Computed values

RbLaNiO3 (space group Imm2), 2 GPa by GGA-PBE → volume per atom 15.2 Å^3/atom
RuFe2Pd (space group P4/mmm), 2 GPa by r²SCAN (remark: doubtful) → volume per atom 13.5 Å^3/atom
BaVOF4 (space group Fdd2) by PBE+U → volume per atom 15.1 Å^3/atom [experiment: volume = 14.40 Å³/atom (diffraction)]
Fe3TlTe3 (space group P63/m), -1% [0001] uniaxial strain by PET-OMat-S (machine-learned potential) → volume per atom 24.0 Å^3/atom [experiment: unstrained Fe3TlTe3 (P63/m): volume = 22.84 Å³/atom (diffraction)]
aluminium thiophosphate (space group P-42c) by PBE+D3(BJ) → volume per atom 23.4 Å^3/atom [experiment: AlPS4 (P222): volume = 23.99 Å³/atom (diffraction)]
Ni3Cu5 (space group P2/m), (010) plane strained biaxially by +0.75% by GGA-PBE → volume per atom 11.6 Å^3/atom
matlockite-type SrFCl by WC → volume per atom 19.3 Å^3/atom [experiment: volume = 19.74 Å³/atom (diffraction)]
InNaO (space group P4/mmm), (001) plane strained biaxially by +0.5% by PET-OMat-S (machine-learned potential) → volume per atom 17.5 Å^3/atom
LS2 (space group Ccc2) by rigid-ion Morse (force field) → volume per atom 11.5 Å^3/atom [experiment: volume = 11.23 Å³/atom (293 K, diffraction)]
ordered Ta0.5Nb0.5N (space group Pmma) by GGA-PBE → volume per atom 10.7 Å^3/atom
TaSiC2 (space group P3m1) by GGA-PBE → volume per atom 12.4 Å^3/atom
tetragonal tungstia (space group P4/ncc) by GGA-PBE → volume per atom 14.2 Å^3/atom [experiment: volume = 13.74 Å³/atom (diffraction)]
PbHg5S6 (space group Pm) by SevenNet-l3i5+D3(BJ) (machine-learned potential) → volume per atom 26.3 Å^3/atom
Hf2GeSiO8 (space group I-4m2) by PET-OMAD-S (machine-learned potential) → volume per atom 11.1 Å^3/atom
L12 Ni3Fe by GGA-PBE → volume per atom 11.1 Å^3/atom [experiment: volume = 11.14 Å³/atom (diffraction)]
ordered NbS0.75Te1.25 (space group Pm) by rev-vdW-DF2 → volume per atom 24.4 Å^3/atom
Al2PBr (space group P4/mmm) by GGA-PBE → volume per atom 18.9 Å^3/atom
delafossite ScCuO2 (space group R-3m) by rigid-ion Morse (force field) → volume per atom 12.7 Å^3/atom [experiment: volume = 12.75 Å³/atom (diffraction)]
HfNiAl (space group P-62m) by PET-OMat-S (machine-learned potential) → volume per atom 15.6 Å^3/atom
Al4PN3 (space group Cm) by optB88-vdW → volume per atom 13.0 Å^3/atom
ZrTiNiSi3 (space group Amm2) by GGA-PBEsol → volume per atom 14.8 Å^3/atom
Sc4HfGeSi2O14 (space group Cm) by GGA-PBEsol → volume per atom 12.4 Å^3/atom
BaC2 (space group R-3m) by r²SCAN → volume per atom 19.6 Å^3/atom
Fe2CoAu (space group P4/mmm), -3% biaxial strain in the (110) plane by GGA-PBE → volume per atom 12.8 Å^3/atom